{"compound": "orthorhombic Sb2S3", "system": "-0.75% [001] uniaxial strain", "method": "HSE06+D3(BJ)", "calculated band gap [eV]": 1.8, "experimental value": "unstrained Sb2S3 (orthorhombic, Pnma): band gap = 1.72 eV (298 K, direct)"}
{"compound": "triclinic CaHfSiGeO7", "space_group": "P1, no. 1", "method": "TPSS", "remark": "doubtful: it includes the strain energy of another functional's geometry", "formation energy [eV/atom]": -2.8}
{"compound": "Na3BrI2", "space_group": "P1", "system": "P1 order with 50% unlike pairs", "method": "DFT-PBEsol", "formation energy [eV/atom]": -1.4}
{"compound": "trigonal Tl2Te", "space_group": "P-3m1, no. 164", "method": "PET-OMAD-S (machine-learned potential)", "shear modulus (Hill average) [GPa]": 13.70, "Young's modulus (Hill average) [GPa]": 34.15, "elastic constant C11 [GPa]": 41.30, "elastic constant C12 [GPa]": 12.08, "elastic constant C13 [GPa]": 16.53, "elastic constant C33 [GPa]": 30.04}
{"compound": "triclinic AlAsO4", "space_group": "P1, no. 1", "method": "MACE-MPA-0 (machine-learned potential)", "shear modulus (Hill average) [GPa]": 24.01, "Young's modulus (Hill average) [GPa]": 50.43, "highest zone-centre vibration of the computed cell [cm⁻¹]": 1003, "energy relative to the C2221 order [meV/atom]": 136.8, "Poisson's ratio (Hill average)": 0.050, "longitudinal speed of sound in a polycrystal [km/s]": 4.302}
{"compound": "monoclinic SnReS4", "space_group": "C2/m, no. 12", "system": "under an applied pressure of 2 GPa", "method": "DFT-HSE06", "net magnetic moment [μB/atom]": 0.3}
{"compound": "Al3B3Sb4As2", "space_group": "P3m1", "system": "-0.8% biaxial strain in the (0001) plane", "method": "PET-OMAD-S (machine-learned potential)", "energy relative to the unstrained cell [meV/atom]": 1.163, "mean in-plane stress, positive in tension [GPa]": -1.106}
{"compound": "cubic TiNb3Co8Al4", "space_group": "Pm-3m, no. 221", "method": "DFT-PBEsol", "net magnetic moment [μB/atom]": 0.4}
{"compound": "triclinic C2H8ClNOSn", "space_group": "P-1, no. 2", "method": "evGW0@PBEsol", "calculated smallest direct gap [eV]": 6.193}
{"compound": "tetragonal Y4Au3Zn", "space_group": "P4/mmm, no. 123", "method": "DFT-HSE06", "bulk modulus [GPa]": 81}
{"compound": "rhombohedral SrCoCuZn", "space_group": "R3m, no. 160", "method": "PBEsol+DMFT", "largest lasting moment of a d shell in the paramagnet [μB]": 0.594, "largest instantaneous moment of a d shell [μB]": 1.415, "mass enhancement of the quasiparticles": 1.770}
{"compound": "Ca2RuO4", "space_group": "Cmce", "system": "at 8 GPa", "method": "DFT-PBEsol", "remark": "doubtful", "volume [Å³/atom]": 12, "experimental value": "Ca2RuO4 (Pbca) at ambient pressure: volume = 12.69 Å³/atom (diffraction)"}